Simulation summary

## MnIrGa2 (P4/mmm), +1% uniaxial strain along [100]
PBEsol results
lattice constant c: 6.431 Å
density: 11.96 g/cm³
mean distance to the nearest neighbour: 2.596 Å
shortest distance from Ir to its first shell of neighbours: 2.608 Å
longest distance from Ir to its first shell of neighbours: 3.216 Å
mean transverse strain: -0.344 %

## Cu2PbGeO4 (P-3m1)
MACE-MPA-0 (machine-learned potential) results
volume: 14 Å³/atom

## ordered Sn₀.₁₂₅Si₀.₈₇₅ (R3m, #160)
PBEsol results
volume: 22 Å³/atom

## Cu2InAlO4 (C2/m)
PBEsol results
theoretical band gap: 1.0 eV

## ZrPbS (P4/nmm, #129)
r2SCAN+rVV10 results
density of states at the Fermi level: 0.304 states/eV per atom

## Co (Fm-3m, #225)
revPBE results
bulk modulus: 195 GPa
lab value: bulk modulus = 182 GPa (300 K)

## BiSb5Se9, sheet
PBE0@PBE results
theoretical smallest direct gap: 1.744 eV

## Ba₂PbHfO₆ (Fm-3m, #225)
PBEsol results
remark: doubtful
hole mass (harmonic mean over directions): 1.215 m_e

## ScMg₂Se₃F (P-6m2, #187)
HSE06 results
theoretical smallest direct gap: 2.566 eV

## ordered TiSe₁.₅Te₀.₅ (P-3m1, #164)
PBE results
remark: doubtful: it includes the strain energy of another functional's geometry
energy of formation: -1.0 eV/atom

## thortveitite-type Cd₂As₂O₇
PBE0@PBE results
theoretical band gap: 4.0 eV

## InSbTe3, sheet, -1% uniaxial strain along a shortest lattice vector
PBE results
remark: doubtful: the cells may differ in a second way, such as a distortion that only some of them made, so their differences needn't come from the stated change
theoretical smallest direct gap: 0.967 eV

## PbCdSe₂ (P-6m2, #187)
LDA results
remark: doubtful
density of states within about 0.2 eV of the Fermi level: 0.049 states/eV per atom

## GeSb₂S₄, freestanding sheet, lattice parameters set to GeSb₂Se₄ values
rev-vdW-DF2 results
mean distance to the nearest neighbour: 2.691 Å
height between the outermost atoms: 9.648 Å
mean distance from the S site to its first shell of neighbours: 2.760 Å

## ScSbSeTe₂ (R3m, #160), biaxially strained by -2% in the (0001) plane
LDA results
remark: doubtful
density of states within about 0.2 eV of the Fermi level: 0.032 states/eV per atom

## In4TeSe2S (R3m)
r2SCAN results
hole mass (harmonic mean over directions): 0.174 m_e

## SnGeSe2 (P4/mmm)
PBEsol+SOC results
remark: doubtful: it includes the strain energy of another functional's geometry
energy of formation: -0.3 eV/atom

## ordered K₀.₅Na₀.₅Cl (P-3m1, #164), biaxially strained by +1.5% in the (0001) plane
rev-vdW-DF2 results
mean electron mass: 0.42 m_e

## NaLaAsI (P4/mmm, #123)
PBE+D3 results
volume: 31 Å³/atom

## InZnSiN3 (Cc), +2.4% biaxial strain in the (001) plane
PBEsol results
remark: doubtful
hole mass (harmonic mean over directions): 0.898 m_e

## PdAg₃Cu₂Sn₂ (Pm, #6)
LDA (VWN) results
density of states within about 0.2 eV of the Fermi level: 0.306 states/eV per atom

## chalcopyrite LiInS₂
r2SCAN results
mean electron mass: 0.33 m_e

## HfTi₃AlN₃ (P-3m1, #164), [0001] axis strained by +3.6%, remaining dimensions unchanged
LDA results
energy relative to the unstrained cell: 16.14 meV/atom
uniaxial stress, positive in tension: 12.29 GPa

## Ba2NbSnO6 (P4/mmm), at 15 GPa
r2SCAN results
volume: 13 Å³/atom

## CeAgSn (P63mc)
PBEsol results
lattice constant a: 4.770 Å
lattice constant c: 7.335 Å
density: 8.425 g/cm³
mean distance to the nearest neighbour: 2.913 Å

## ZrTi2N3 (I4/mmm)
LDA (VWN) results
theoretical band gap: 0.0 eV

## Pd5CaSe (P4/mmm)
MACE-MPA-0 (machine-learned potential) results
elastic constant C44: 34.22 GPa
Poisson's ratio (Hill average): 0.347
longitudinal speed of sound in a polycrystal: 3.982 km/s
transverse speed of sound in a polycrystal: 1.926 km/s
elastic Debye temperature: 247.3 K

## Na2Hg2CSe (P-6m2)
LDA results
theoretical band gap: 0.0 eV

## RuRhAl2 (P2/m), P2/m order
r2SCAN results
density of states within about 0.4 eV of the Fermi level: 0.324 states/eV per atom
energy relative to the Pm order: 3.666 meV/atom

## InGaAl2O6 (Cm)
WC results
hole mass (harmonic mean over directions): 1.001 m_e

## TiGeO₄ (Cmmm, #65), biaxially strained by +0.8% in the (001) plane
PBE results
volume: 10 Å³/atom

## ScGe2SbSe5 (P3m1), +3% uniaxial strain along [1-100]
LDA (VWN) results
theoretical band gap: 0.6 eV